Within DFT (r2SCAN), the (321) surface of W₇Mo (space group Im3̄m, no. 229) is found to have a surface energy γ of 3.73 J m⁻². Within DFT (r2SCAN), the (112) surface of Zr₂Ni₃Rh₃ (space group Pmmm, no. 47) is found to have a r²SCAN adsorption energy of CO of -2.514 eV. Within DFT (r2SCAN), RaHfO₃ (space group Pm3̄m, no. 221) is found to have a mean atomic volume of 15.0 A^3/atom. Within HSE06, as a correction to r2SCAN+rVV10, the (101̄0) surface of InAlO₃ (space group P6₃/mmc, no. 194) is found to have an ionization energy I from DFT-HSE06 of 6.95 eV and an electron affinity (EA) from the HSE06 hybrid functional of 2.84 eV. UBr₃F (space group C2/m, no. 12) was studied in r2SCAN+D4, where its mass density equals 5.56 g/cc and its formation energy ΔEcp relative to the most competing phases equals 30 meV per atom. Within r2SCAN+rVV10, the (110) surface of MgSnP2 (space group I-42d) is found to have a surface energy γ of 0.91 J m⁻². α-YDS (space group P1̄, no. 2) was studied in DFT (r2SCAN), where its mean atomic volume equals 11.9 A^3/atom. Experiment gives it a volume of 11.89 Å³/atom (diffraction). Fᵢ in TaNb₂B₄ (space group Immm, no. 71) was studied in DFT (r2SCAN), where its single-atom fluorine binding energy in the host equals -1.63 eV, its volume change on inserting one F atom equals 11.5 Å3 and its F-induced change in net cell magnetic moment (one atom added) equals 0.00 μ_B. CuAsTe (space group C2/m, no. 12) was studied in r2SCAN+rVV10, where its surface energy of the most stable facet and termination equals 0.19 J m⁻² and its WF of the most easily formed facet in its most stable termination equals 4.20 eV. Within DFT (r2SCAN), FeSi-type OsSi (space group P213) is found to have a formation enthalpy of -0.38 eV per atom. Experiment gives it a formation enthalpy of -65.2 kJ/mol, or -0.338 eV/atom (298 K). Within RPA, on RPBE's structures, the (001) surface of CuZn₂GaTe₄ (space group I4̄2m, no. 121) (sites: 1) is found to have a CO adsorption energy E_ads calculated within the random-phase approximation (RPA) of -0.06 eV. perovskite gadolinium orthogallate was studied in DFT (r2SCAN), where its mass density equals 8.14 g/cc, its formation energy ΔEcp relative to the most competing phases equals 24 meV per atom and its cohesive energy Ec equals 6.02 eV per atom. Ag₈Pt(BC₄N₄)₇(CN)₄ (space group Cm, no. 8) was studied in PBE0, where its computed Eg (direct) equals 1.87 eV, its mass density equals 2.10 g/cc and its formation energy ΔEcp relative to the most competing phases equals 588 meV per atom. ErCu₃S₃ (space group R3̄, no. 148) was studied in hybrid DFT (HSE06) (remark: 4f levels left out), where its computed bandgap energy equals 2.47 eV. tetragonal Ruddlesden-Popper Sr3Hf2O7 (space group I4/mmm) was studied in DFT (r2SCAN), where its mean atomic volume equals 14.7 A^3/atom. Within DFT (r2SCAN), Ho₂Nb₃Si₄ (space group Pnma, no. 62) (remark: 4f moments left out) is found to have a total magnetic moment per atom of 0.00 Bohr magnetons per atom. Bi₂GaO₅ (space group C2/c, no. 15) was studied in hybrid DFT (HSE06), where its formation enthalpy equals -1.22 eV per atom. The (310) surface of Cd₄BeSe₅ (space group I4̄, no. 82) was studied in r2SCAN+rVV10, where its surface energy γ equals 0.63 J m⁻². Within r2SCAN, for its lowest face, Ruddlesden-Popper Ba2ZrO4 (space group I4/mmm) is found to have an E_surf of 0.60 J m⁻² and an ionisation energy (IE) for this crystal face of 3.90 eV. Within a fit to the RPA's screening (on r2SCAN's bands), Ag₂BeGeSe₄ (space group I4̄, no. 82) is found to have a range-separation parameter μ of 1.23 Å⁻¹. La₂Ni₄ZnSb₃ (space group P4̄m2, no. 115) was studied in DFT (r2SCAN), where its mean atomic volume equals 19.3 A^3/atom. Within r2SCAN+rVV10, the (100) surface of cubic LaTiO3 (space group Pm-3m) is found to have an electron work function of 2.36 eV. NiAs-type titanium(II) sulfide (spin-restricted) was studied in DFT (r2SCAN), where its mean atomic volume equals 14.8 A^3/atom. Experiment gives TiS (P63/mmc) a volume of 15.18 Å³/atom (diffraction). Within DFT (r2SCAN), Rh₂ZrSi (space group Cmcm, no. 63) is found to have a formation enthalpy of -1.03 eV per atom.